Calculated properties

Formula  Space group  System  observed  Functional  Calculated VBM–CBM gap [eV]
CaTi2O4-type magnesium chromite  -  -  MgCr2O4 (Fd-3m): band gap 3.1 eV (nanostructure)  revPBE+D3  1.56
Bi7O5F11  C2  on the r2SCAN structure  band gap 4.05 eV (UV-vis diffuse reflectance)  an optimally tuned hybrid with spin-orbit coupling  5.33